{"formula": "Ga3SiCP2N", "sg": "Pm", "xc": "DFT-PBEsol", "empirically estimated Vickers hardness [GPa]": 12.14, "vL (polycrystal) [km/s]": 7.220, "polycrystalline shear wave velocity [km/s]": 4.213, "θD from elastic constants [K]": 565.3}
{"formula": "Al5PSb3As", "sg": "No. 8", "xc": "DFT-PBEsol", "empirically estimated Vickers hardness [GPa]": 5.014, "vL (polycrystal) [km/s]": 5.238, "polycrystalline shear wave velocity [km/s]": 2.928, "θD from elastic constants [K]": 327.6}
{"formula": "ordered Al0.75Ga0.25Sb", "sg": "No. 215", "xc": "DFT-r2SCAN", "empirically estimated Vickers hardness [GPa]": 4.930, "vL (polycrystal) [km/s]": 4.682, "polycrystalline shear wave velocity [km/s]": 2.693, "θD from elastic constants [K]": 288.5}
{"formula": "ordered Si1.5Ge0.5C", "sg": "No. 36", "xc": "DFT-PBEsol", "empirically estimated Vickers hardness [GPa]": 17.33, "vL (polycrystal) [km/s]": 9.049, "polycrystalline shear wave velocity [km/s]": 5.502, "θD from elastic constants [K]": 765.5}
{"formula": "GaAl3SbPAs2", "sg": "No. 38", "xc": "DFT-PBEsol", "empirically estimated Vickers hardness [GPa]": 5.787, "vL (polycrystal) [km/s]": 5.489, "polycrystalline shear wave velocity [km/s]": 3.101, "θD from elastic constants [K]": 358.0}
{"formula": "Sn3Si2GeN8", "sg": "No. 8", "xc": "DFT-PBEsol", "empirically estimated Vickers hardness [GPa]": 18.22, "vL (polycrystal) [km/s]": 7.647, "polycrystalline shear wave velocity [km/s]": 4.330, "θD from elastic constants [K]": 644.5}
{"formula": "cubic spinel Ge3N4", "xc": "DFT-PBEsol", "empirically estimated Vickers hardness [GPa]": 25.40, "vL (polycrystal) [km/s]": 8.387, "polycrystalline shear wave velocity [km/s]": 5.076, "θD from elastic constants [K]": 776.5, "experiment": "nanoindentation hardness 31 GPa (polycrystal, nanoindentation)"}
{"formula": "Al2GaB3N6", "sg": "No. 157", "xc": "DFT-PBEsol", "empirically estimated Vickers hardness [GPa]": 21.44, "vL (polycrystal) [km/s]": 10.49, "polycrystalline shear wave velocity [km/s]": 5.961, "θD from elastic constants [K]": 973.9}
{"formula": "In2AlGa3P4As2", "sg": "No. 5", "xc": "DFT-PBEsol", "empirically estimated Vickers hardness [GPa]": 6.025, "vL (polycrystal) [km/s]": 5.298, "polycrystalline shear wave velocity [km/s]": 2.972, "θD from elastic constants [K]": 348.0}
{"formula": "GaB3N4", "sg": "P-43m", "xc": "PBEsol+D3", "empirically estimated Vickers hardness [GPa]": 34.50, "vL (polycrystal) [km/s]": 11.74, "polycrystalline shear wave velocity [km/s]": 7.080, "θD from elastic constants [K]": 1207}